Formation energy, by material and method

### NaCl-type NdO
| source | value | notes |
|---|---|---|
| lab | -574.3 kJ/mol, or -2.976 eV/atom | formation enthalpy, rocksalt, powder, high temperature oxide melt solution calorimetry |
| SevenNet-l3i5 (machine-learned potential) | -2.732 eV/atom | calculated |
| r2SCAN+rVV10 | -3.027 eV/atom | calculated |
| PBE | -2.931 eV/atom | calculated |
| r2SCAN | -2.966 eV/atom | calculated |

### ThP (Fm-3m)
| source | value | notes |
|---|---|---|
| lab | -83.2 kcal/mol, or -1.8 eV/atom | formation enthalpy, single crystal, 298 K |
| lab | -361.3 kJ/mol, or -1.872 eV/atom | formation enthalpy, 298 K, relative to white phosphorus |
| PBEsol | -1.564 eV/atom | calculated |
| r2SCAN | -1.741 eV/atom | calculated |
| PBE | -1.578 eV/atom | calculated |
| r2SCAN+rVV10 | -1.739 eV/atom | calculated |

### YNi5 (P6/mmm)
| source | value | notes |
|---|---|---|
| lab | -204.6 kJ/mol, or -0.3534 eV/atom | formation enthalpy, 298 K, experimental value quoted from Pasturel et al. |
| lab | -204 kJ/mol, or -0.353 eV/atom | formation enthalpy, 298 K, aluminium solution calorimetry |
| PET-OMat-S (machine-learned potential) | -0.326 eV/atom | calculated |
| r2SCAN | -0.292 eV/atom | calculated |
| PBEsol | -0.325 eV/atom | calculated |
| PBE | -0.332 eV/atom | calculated |
| r2SCAN+rVV10 | -0.285 eV/atom | calculated |

### rhombohedral AlF3
| source | value | notes |
|---|---|---|
| lab | -1504 kJ/mol, or -3.897 eV/atom | formation enthalpy, 298 K |
| lab | -356.3 kcal/mol, or -3.863 eV/atom | formation enthalpy, 298 K |
| RPA@r2SCAN | -3.835 eV/atom | calculated |
| LDA | -3.793 eV/atom | calculated |
| PBE | -3.541 eV/atom | calculated |
| r2SCAN | -3.87 eV/atom | calculated |
| PBEsol | -3.583 eV/atom | calculated |

### corundum (Al2O3)
| source | value | notes |
|---|---|---|
| lab | -1675.7 kJ/mol, or -3.4735 eV/atom | formation enthalpy, α |
| lab | -399.09 kcal/mol, or -3.4612 eV/atom | formation enthalpy, corundum (α), 298 K |
| lab | -399 kcal/mol, or -3.46 eV/atom | formation enthalpy, α, 298 K |
| lab | -1678.5 kJ/mol, or -3.4793 eV/atom | formation enthalpy, α |
| HSE06 | -3.153 eV/atom | calculated |
| PBE | -2.982 eV/atom | calculated |
| r2SCAN+D3(BJ) | -3.355 eV/atom | calculated |
| r2SCAN | -3.308 eV/atom | calculated |
| LDA | -3.492 eV/atom | calculated |

### FeB-type HfSi
| source | value | notes |
|---|---|---|
| lab | -142 kJ/mol, or -0.737 eV/atom | formation enthalpy, 298 K |
| lab | -142.26 kJ/mol, or -0.73719 eV/atom | formation enthalpy |
| PBE | -0.813 eV/atom | calculated |
| LDA | -0.904 eV/atom | calculated |
| PBEsol | -0.9 eV/atom | calculated |
| r2SCAN | -0.857 eV/atom | calculated |
| PBE0 | -0.882 eV/atom | calculated |

### C14 Laves phase TaFe2
| source | value | notes |
|---|---|---|
| lab | -13.8 kcal/mol, or -0.199 eV/atom | formation enthalpy, 298 K |
| r2SCAN | -0.083 eV/atom | calculated |
| HSE06 | -0.005 eV/atom | calculated |
| PBEsol | -0.251 eV/atom | calculated |
| PBE0 | -0.021 eV/atom | calculated |
| LDA | -0.241 eV/atom | calculated |

### α-La2S3
| source | value | notes |
|---|---|---|
| lab | -1184.1 kJ/mol, or -2.4545 eV/atom | formation enthalpy, rhomb, 298 K |
| lab | -1287 kJ/mol, or -2.668 eV/atom | formation enthalpy, orthorhombic |
| HSE06 | -2.437 eV/atom | calculated |
| r2SCAN | -2.517 eV/atom | calculated |
| revTPSS | -2.294 eV/atom | calculated |
| LDA | -2.353 eV/atom | calculated |
| PBEsol | -2.254 eV/atom | calculated |

### olivine FePO4 (Pnma)
| source | value | notes |
|---|---|---|
| lab | -299.6 kcal/mol, or -2.165 eV/atom | formation enthalpy, heterosite |
| r2SCAN+rVV10 | -2.144 eV/atom | calculated |
| r2SCAN+U | -2.194 eV/atom | calculated |

### hexagonal TiB2
| source | value | notes |
|---|---|---|
| lab | -77.4 kcal/mol, or -1.12 eV/atom | formation enthalpy, 298 K, oxygen bomb calorimetry |
| r2SCAN+D4 | -1.164 eV/atom | calculated |
| PBE+D3 | -1.143 eV/atom | calculated |
| PBE | -1.064 eV/atom | calculated |
| r2SCAN | -1.115 eV/atom | calculated |
| HSE06 | -1.15 eV/atom | calculated |

### CaCl2·4H2O (P-1)
| source | value | notes |
|---|---|---|
| lab | -480.3 kcal/mol for CaCl2(H2O)4, or -1.389 eV/atom | formation enthalpy, 298 K |
| lab | -480.2 kcal/mol for CaCl2(H2O)4, or -1.388 eV/atom | formation enthalpy, single crystal, 298 K |
| r2SCAN+rVV10 | -1.446 eV/atom | calculated |

### PbFCl-type SmOCl
| source | value | notes |
|---|---|---|
| lab | -992 kJ/mol, or -3.43 eV/atom | formation enthalpy, 298 K |
| SevenNet-0 (machine-learned potential) | -3.123 eV/atom | calculated |
| PBEsol | -2.872 eV/atom | calculated |
| r2SCAN | -3.427 eV/atom | calculated |
| PBE | -3.058 eV/atom | calculated |
| r2SCAN+rVV10 | -3.511 eV/atom | calculated |